As measured, bulk PbSe0.5Te0.5 (alloy, Fm-3m) has a band gap of 0.3 eV (300 K, optical gap). Calculations on the (100) surface of Pb2SeTe in I41/amd (12.6 Å film) with HSE yield a theoretical E_gap of 1.40 eV. Calculations on the (100) face of B₅P₂AsSb₂ in C2 (d_slab = 3.8 Å) with GGA-PBEsol yield a surface energy of 1.67 J m-2.